Calculated properties

AM05+U predicts that ordered Mg0.5Zn0.5O (space group P4/mmm) has a volume of 9.2 Å³ per atom.

PBEsol predicts that RuNi (space group P4/mmm) has a volume of 11.9 Å³ per atom.

EAM (force field) predicts that PtAgCu2 (space group I-4m2) has a volume of 13.6 Å³ per atom.

r²SCAN gives rock-salt TaC (at a pressure of 15 GPa) a volume of 10.7 Å³ per atom. Experimentally, TaC (Fm-3m) at ambient pressure has a volume of 11.04 Å³/atom (diffraction).

PBE+D4 predicts that K (space group Im-3m) has a volume of 70.7 Å³ per atom. In the lab, K (Im-3m) shows a volume of 72.23 Å³/atom (78 K, diffraction).

GFN1-xTB (tight binding) gives B20 CoSi (space group P213) a volume of 11.5 Å³ per atom.

revPBE+D3(BJ) predicts that B1 RbBr has a volume of 42.7 Å³ per atom. Experimentally, RbBr (Fm-3m) has a volume of 40.65 Å³/atom (diffraction).

PET-OMat-S (machine-learned potential) predicts that CaCu5-type YCu5 has a volume of 14.9 Å³ per atom. As measured, it has a volume of 14.76 Å³/atom (diffraction).